Formula & Symmetry & System & Theory & Remark & Result & expt. \\
\hline
Ru₂Co & P3̄m1, No. 164 & (0001)-oriented surface, 12.6 Å film & HSE06 & doubtful: it includes the strain energy of another functional's geometry & surface energy per unit area 2.57 J/m^2 & - \\
Sb₂SeTe₂ & - & neutral tellurium-on-selenium antisite defect (TeSe) in a sheet, 20-atom cell & mTASK & doubtful & electron affinity 3.88 eV & - \\
Ti₆TaMoCu₄ & I4/mmm, No. 139 & - & r2SCAN & - & N(E) within ~0.4 eV of EF 1.214 states/eV per atom; highest phonon frequency at q = 0 for the cell used in the calculation 269.5 1/cm & - \\
NiIn₃ & P4₂/mnm, No. 136 & (100)-oriented surface, 16.9 Å film & r2SCAN & - & surface energy per unit area 0.74 J/m^2 & - \\
clinopyroxene NaMnGe₂O₆ & - & substitutional nitrogen impurity at the oxygen site (NO) (4-fold site), 4.17% N & GAM & - & total magnetic moment per cell 15 Bohr magnetons; maximum spin magnetic moment on a single atom 3.827 Bohr magnetons & - \\
LaLuO₃ & R3̄, No. 148 & - & HSE06 & - & theoretical band gap Eg 5.45 eV & LaLuO3 (Pnma): optical gap 5.6 eV (at an unstated temperature, on a single crystal) \\
BaAgSi & Immm & neutral Si-on-Ag antisite, 24-atom cell & r2SCAN & - & N(E) within ~0.4 eV of EF 0.550 states/eV per atom & - \\
YCu₄Ga₈ & C2/m, No. 12 & substitutional palladium impurity at the copper site (PdCu), 1 in 8 & HSE06 & - & N(E) within ~0.4 eV of EF 0.238 states/eV per atom & - \\